First-principles data

rhombohedral ordered CaS$_{0.5}$Te$_{0.5}$ (R-3m, rhombohedral) | LAK | mean atomic volume 28.3 Å^3/atom
Ti3Pt (Pm-3n) | HISS | mean atomic volume 15.6 Å^3/atom [experiment: volume 15.91 Å³/atom (diffraction)]
MgZn5Te6 (P3m1), -1.6% biaxial strain in the (10-10) plane | r²SCAN | mean atomic volume 28.8 Å^3/atom
orthorhombic VWO$_{4}$ (Imm2, orthorhombic) | r²SCAN (remark: doubtful) | mean atomic volume 17.8 Å^3/atom
double perovskite Sr2AlTaO6 (Fm-3m), at 4 GPa | MACE-MPA-0 (machine-learned potential) | mean atomic volume 11.9 Å^3/atom
monoclinic BiCaS$_{2}$Br (C2/m, monoclinic) | r2SCAN+rVV10 | mean atomic volume 26.9 Å^3/atom
hexagonal AlRuZr$_{4}$C$_{2}$ (P-6m2, hexagonal) | HSE12s | mean atomic volume 16.2 Å^3/atom
trigonal Bi$_{2}$Mn$_{2}$Eu (P-3m1, trigonal) | GGA-PBEsol (remark: not the ground state) | mean atomic volume 27.1 Å^3/atom
CsScCdCl6 (P312) | DFT-LDA | mean atomic volume 30.7 Å^3/atom
tetragonal GaLa$_{2}$MgN (P4/mmm, tetragonal) | PET-OMat-S (machine-learned potential) | mean atomic volume 22.9 Å^3/atom
orthorhombic GaNb (Cmcm, orthorhombic) | HSE | mean atomic volume 16.4 Å^3/atom
hexagonal Au$_{3}$Mo (P6$_{3}$/mmc, hexagonal) | r²SCAN | mean atomic volume 17.1 Å^3/atom
hexagonal Ti$_{2}$S (P6$_{3}$/mmc, hexagonal) | HSE | mean atomic volume 15.7 Å^3/atom [experiment: Ti2S (Pnnm): volume 14.72 Å³/atom (diffraction)]
hexagonal Zn$_{3}$Ti (P6$_{3}$/mmc, hexagonal) | TPSS | mean atomic volume 14.2 Å^3/atom [experiment: Zn3Ti (Pm-3m): volume 15.20 Å³/atom (diffraction)]
SiPtO4 (P2/m) | AM05 | mean atomic volume 9.3 Å^3/atom
trigonal PdIrBaO$_{6}$ (P312, trigonal), -2.4% biaxial strain in the (0001) plane | GGA-PBEsol | mean atomic volume 14.6 Å^3/atom
orthorhombic GaAlAu$_{4}$Mg$_{2}$Ca$_{2}$ (C222, orthorhombic), -4.5% biaxial strain in the (010) plane | HSE | mean atomic volume 20.5 Å^3/atom
ZrWMo2Si8 (P4/mmm) | r²SCAN | mean atomic volume 14.1 Å^3/atom
tetragonal Al$_{2}$Co$_{3}$V (P4/mmm, tetragonal), +2.4% uniaxial strain along [001] | HISS (remark: doubtful) | mean atomic volume 12.3 Å^3/atom
BiGaF6 (R-3), -0.5% biaxial strain in the (11-20) plane | PBE0+SOC | mean atomic volume 16.2 Å^3/atom
orthorhombic Co$_{5}$Hf (Cmmm, orthorhombic) | SevenNet-0 (machine-learned potential) | mean atomic volume 12.1 Å^3/atom
rhombohedral SnMgBr$_{6}$ (R-3, rhombohedral), -3% biaxial strain in the (0001) plane | HSE | mean atomic volume 28.0 Å^3/atom
monoclinic Ra$_{2}$Rb$_{2}$S$_{3}$ (C2/m, monoclinic) | DFT-LDA | mean atomic volume 40.4 Å^3/atom
CuPt-ordered GaAs$_{0.5}$P$_{0.5}$ | PET-OMat-S (machine-learned potential) | mean atomic volume 22.3 Å^3/atom